Simulation summary

r2SCAN predicts that AlB$_{3}$N$_{4}$ (space group Pmm2) has a theoretical band gap of 3.09 eV.

r2SCAN predicts that Au2In3 (space group C2/m) (at 0.5 GPa) has a theoretical band gap of 0.00 eV.

PBE predicts that Li$_{2}$BiNbO$_{6}$ (space group R3) has a theoretical band gap of 1.33 eV.

PBEsol predicts that hexagonal close-packed La (+2.4% [11$\bar{2}$0] uniaxial strain, lateral dimensions fixed) has a theoretical band gap of 0.00 eV. Experimentally, unstrained La (phase not stated) has a band gap of 0 eV (a metal, no gap).

HSE06 predicts that SnCd$_{2}$SeTe$_{2}$ (space group P$\bar{3}$m1) has a theoretical band gap of 0.00 eV.

HSE06 predicts that Pb$_{2}$ZrSnO$_{6}$ (space group Pmm2) has a theoretical band gap of 3.41 eV.

HSE06@PBE predicts that Cs$_{2}$PbCdBr$_{6}$ (space group Pmm2) (lattice fixed to that of Cs$_{2}$PbZnBr$_{6}$) has a theoretical band gap of 2.42 eV.

HSE06 predicts that Al2PAs (space group R3m) (at 1.5 GPa) has a theoretical band gap of 2.07 eV.

HSEsol predicts that InBPAs (space group P3m1) has a theoretical band gap of 0.00 eV.

PBE0 predicts that Cd$_{2}$ZnTe$_{3}$ (space group Imm2) (+0.75% [001] uniaxial strain) has a theoretical band gap of 2.34 eV.

PBE gives the strontium hafnium ruthenium oxide Sr2HfRuO6 (space group I4/m) (applied [110]–[001] shear of +1.12%) a theoretical band gap of 0.00 eV.

HSE06@PBE gives ordered PbS$_{0.5}$Se$_{0.5}$ (space group R$\bar{3}$m) (ε$_{biax}$ = +1% in the (0001) plane) a theoretical band gap of 0.50 eV. In experiments on unstrained PbS0.5Se0.5 (alloy, Fm-3m), the band gap is 0.33 eV (300 K).

AM05 gives Fe2Pd (space group P-6m2) a theoretical band gap of 0.00 eV.

HSE06@PBE predicts that a sheet of GaTe has a theoretical band gap of 2.20 eV.

r2SCAN gives Fe$_{3}$Ag$_{3}$Ga$_{2}$ (space group Pmmm) a theoretical band gap of 0.00 eV.

PBE gives Pb$_{2}$ZnS$_{2}$Te (space group I4mm) (lattice fixed to that of Pb$_{2}$SnS$_{2}$Te) a theoretical band gap of 0.00 eV.

PBEsol predicts that GaAl2P3 (space group I-4m2) has a theoretical band gap of 1.45 eV.

HSE06@PBE predicts that ordered SrHf$_{0.5}$Zr$_{0.5}$O$_{3}$ (space group P4/mmm) has a theoretical band gap of 5.30 eV.

PBE predicts that LaScTa2O8 (space group P2) has a theoretical band gap of 4.02 eV.

vdW-DF-cx predicts that orthorhombic MgGeN2 (space group Pna21) has a theoretical band gap of 2.55 eV. When MgGeN2 (Pna21) is measured, the band gap is 4.28 eV (film, optical transmittance).

PBE predicts that HfFe6Ge6 (space group P6/mmm) (no spin) has a theoretical band gap of 0.00 eV.

HSE06@PBE gives a nanosheet of PbSe (in-plane strain: +4.8%, biaxial) a theoretical band gap of 1.88 eV.

PBEsol predicts that Si$_{7}$C (space group Amm2) (ε$_{biax}$ = -3.6% in the (001) plane) has a theoretical band gap of 0.00 eV.

HSE06@PBE predicts that MgSnO$_{3}$ (space group R32) (-2.4% [11$\bar{2}$0] uniaxial strain) has a theoretical band gap of 4.02 eV. In experiments on MgSnO3 (phase not stated), the optical gap is 3.38 eV (film, direct allowed, spray-deposited from 1:1 Mg:Sn solution, annealed at 500 C, Tauc plot).